Crystal & Symmetry & System & Method & Remark & Cell volume per atom [Å3/atom] & experimental value \\
\hline
Ag2Al & Cmmm, No. 65 & +0.5% strain applied along the [010] axis & EAM (force field) & doubtful: it relaxed to a cell whose proportions differ from the given one's by over 8% & 16.8 & - \\
Cs2RhCl2Br4 & I4/mmm, No. 139 & - & SevenNet-0 (machine-learned potential) & - & 36.0 & - \\
Ba2SrCaP2O & Immm, No. 71 & - & GGA-PBEsol & - & 26.3 & - \\
Nb3MoAl4 & Fmm2, No. 42 & - & SevenNet-0 (machine-learned potential) & - & 16.6 & - \\
Ti3C2As & P6_3/mmc, No. 194 & - & r²SCAN & - & 12.2 & - \\
Heusler MnFe2Si & - & +1% isotropic strain within the (001) plane & DFT-LDA & - & 10.3 & unstrained MnFe2Si (Fm-3m): volume = 10.92 Å³/atom (diffraction) \\
C6H14N4O4S2 & P-1, No. 2 & P = 0.5 GPa & HSE06+D3 & - & 9.8 & C6H14N4O4S2 (P-1) at ambient pressure: volume = 10.37 Å³/atom (100 K, diffraction) \\
Ru2NiSn & P4/mmm, No. 123 & - & r²SCAN & - & 14.3 & - \\
Pd2NiSi4 & C2/m, No. 12 & - & HSE & - & 14.7 & - \\
Sr2AgHgBi2 & P3m1 & -1.5% biaxial strain in the (0001) plane & GGA-PBEsol & - & 30.0 & - \\
Cr2Co3 & I4/mmm, No. 139 & P = 10 GPa & MEAM (force field) & - & 10.7 & - \\
NaBi2TaO6 & R3 & R3 order with 29% unlike pairs & HSE & - & 14.5 & - \\